hexagonal Ag2O [P-3m1]; MACE-MPA-0 (machine-learned potential); average volume per atom: 15 A^3/atom [lab value: Ag2O (Pn-3m): volume 17.50 Å³/atom (diffraction)]
HfTi2CN2 [P3m1], (0001) in-plane biaxial strain of +2.4%; DFT (PBEsol); average volume per atom: 11 A^3/atom
NaH [Fm-3m]; PBE+SOC; average volume per atom: 14 A^3/atom [lab value: volume 14.53 Å³/atom (diffraction)]
AlMn [P4/mmm]; r²SCAN+rVV10 (remark: not the ground state; doubtful: it relaxed to a cell whose proportions differ from the given one's by over 8%); average volume per atom: 14 A^3/atom
Al2In5Sb7 [R3m]; MACE-MPA-0 (machine-learned potential); average volume per atom: 34 A^3/atom
AlB3As4 [P-6m2]; PET-OMat-S+D3(BJ) (machine-learned potential); average volume per atom: 21 A^3/atom
W3NbS7Se [P3m1], uniaxial [11-20] strain of +1.6%; GFN1-xTB (tight binding); average volume per atom: 17 A^3/atom
ZnMg3O4 [R-3m]; PET-MAD-S 1.6 (machine-learned potential); average volume per atom: 9 A^3/atom
YLaH6O6 [P-6]; DFT (r2SCAN); average volume per atom: 9 A^3/atom
SnCdCu2O4 [I4mm], at 15 gigapascals; optB88-vdW; average volume per atom: 11 A^3/atom
wurtzite InN; DFT (LDA); average volume per atom: 15 A^3/atom [lab value: volume 15.39 Å³/atom (diffraction)]
AlSe [C2/m]; rev-vdW-DF2; average volume per atom: 26 A^3/atom